C15 YIr₂, biaxially strained by -1% in the (001) plane; MACE-MPA-0 (machine-learned potential); volume: 18.0 Å3/atom [lab value: unstrained YIr2 (Fd-3m): volume 17.75 Å³/atom (diffraction)]
B1 In1 N1 P1 (space group P3m1, No. 156); rev-vdW-DF2; volume: 13.8 Å3/atom
Al2 Lu1 O6 Y1 (space group R32, No. 155); PBEsol; volume: 10.0 Å3/atom
Ge3 Ir2 Ni2 Si1 (space group Pm, No. 6), pressurized to 12 GPa; PBE; volume: 13.7 Å3/atom
wurtzite SiGe (space group P63mc); Tersoff (force field); volume: 21.3 Å3/atom
gallium monophosphide (space group R3̄m, No. 166), pressurized to 4 GPa; r²SCAN+D3(BJ); volume: 19.5 Å3/atom [lab value: GaP (F-43m) at ambient pressure: volume 20.24 Å³/atom (diffraction)]
Hf1 S4 Zr1 (space group P3m1, No. 156); PET-OMat-S+D3(BJ) (machine-learned potential); volume: 21.9 Å3/atom
tellurium (space group Pm3̄m, No. 221), starting from the Pm-3m structure; r²SCAN+D3(BJ); volume: 31.8 Å3/atom [lab value: Te (P3121): volume 34.00 Å³/atom (diffraction)]